First-principles data

Ag3SO4F (P-43m), -3.6% biaxial strain in the (001) plane, other dimensions held by HLE17 → hole conductivity effective mass (directional harmonic mean) 1.461 m₀
C$_{10}$H$_{14}$O$_{4}$Pt (P$\bar{1}$, #2), at 1.5 GPa by r2SCAN+D3(BJ) → calculated minimum direct band gap 2.634 eV
PtAu$_{5}$ (P$\bar{6}$2m, #189), -3% uniaxial deformation along [1$\bar{1}$00] by LDA → near-Fermi-level density of states (DOS, window half-width ≈ 0.2 eV) 0.334 states/eV per atom
PtN$_{2}$ (Pa$\bar{3}$, #205) by LAK → conduction-band effective mass 0.61 m₀
Cs$_{2}$TcF$_{6}$ (P$\bar{3}$m1, #164), shear strain of +0.75% between the [1$\bar{1}$00] and [0001] directions by PBEsol (remark: doubtful: the average over energy may be far from the value at the Fermi level itself, and can even change the other way) → near-Fermi-level density of states (DOS, window half-width ≈ 0.2 eV) 1.816 states/eV per atom
VMoB (Cmcm, #63), at the lattice parameters of TaMoB by BEEF-vdW → near-Fermi-level density of states (DOS, window half-width ≈ 0.2 eV) 0.507 states/eV per atom
V$_{3}$W$_{2}$ (C2/m, #12) by HSE06 → calculated bandgap 0.00 eV
Ag$_{2}$ZnBr$_{4}$ (Aem2, #39) by PET-MAD-S 1.6 (machine-learned potential) → bulk elastic modulus 17 GPa
Mg$_{4}$CoCu$_{3}$ (P4/mmm, #123) by r2SCAN+SOC → near-Fermi-level density of states (DOS, window half-width ≈ 0.2 eV) 0.339 states/eV per atom, maximum spin magnetic moment on a single atom 1.554 Bohr magnetons, highest atom-resolved orbital moment m$_{L}$ in absolute value 0.069 Bohr magnetons
TaW$_{6}$Co (P4/mmm, #123), at the lattice parameters of TaW$_{6}$Mo by r²SCAN → calculated bandgap 0.00 eV
Nb$_{3}$Mn$_{5}$Co$_{3}$Zn (P3m1, #156) by PBEsol → near-Fermi-level density of states (DOS, window half-width ≈ 0.4 eV) 1.172 states/eV per atom, spin polarization ratio near the Fermi energy -3.37 %, VRH shear modulus G 100.1 GPa, Young's modulus E in the Hill approximation 264.3 GPa, elastic stiffness c11 395.1 GPa, elastic stiffness c12 171.6 GPa
Sr$_{2}$C$_{3}$ (Pnnm, #58) by LDA (remark: doubtful) → hole conductivity effective mass (directional harmonic mean) 1.550 m₀
LiH (P6$_{3}$/mmc, #194) by PBEsol (remark: doubtful) → cell volume per atom 9.4 A^3/atom [experimental value: LiH (Fm-3m): volume 8.16 Å³/atom (diffraction)]
Nb$_{4}$WMo$_{3}$ (I4/mmm, #139), 42% unlike-species pairs, I4/mmm ordering by PBEsol → formation energy per atom -0.11 eV per atom
orthorhombic AlZnAg2Te4 (Ama2, orthorhombic) by PBEsol → cell volume per atom 29.4 A^3/atom
AlSCl (R3m, #160) by rev-vdW-DF2 → median optical transition energy 7.582 eV
Rb$_{4}$AuI$_{2}$Cl (P2/m, #10) by r²SCAN → calculated bandgap 3.73 eV
SiSb4Te7 (P-3m1), +2.4% biaxial strain in the (0001) plane, other dimensions held by HSE06 → calculated bandgap 0.58 eV
CePtSi (I4$_{1}$md, #109), at 1.5 GPa by PBEsol → cell volume per atom 20.0 A^3/atom
TaPt$_{5}$ (C2/m, #12) by r²SCAN → cell volume per atom 15.5 A^3/atom
NiVO$_{4}$ (P2/c, #13), under uniaxial strain of -2.25% in the [010] direction, other dimensions fixed by r²SCAN → calculated bandgap 0.00 eV
La$_{6}$SbBi$_{5}$ (C2/m, #12), +0.75% uniaxial deformation along [100] by r²SCAN → near-Fermi-level density of states (DOS, window half-width ≈ 0.4 eV) 0.120 states/eV per atom, ΔE vs. the undeformed cell 0.385 meV/atom, uniaxial stress (tension positive) 0.463 GPa
La$_{5}$Ag$_{4}$Cd (P4/mmm, #123), +1% biaxial strain parallel to (001) by PBEsol (remark: doubtful) → ΔE vs. the undeformed cell 0.394 meV/atom
Ti6MoAl5 (Cmmm) by HSE06 → formation energy per atom -0.37 eV per atom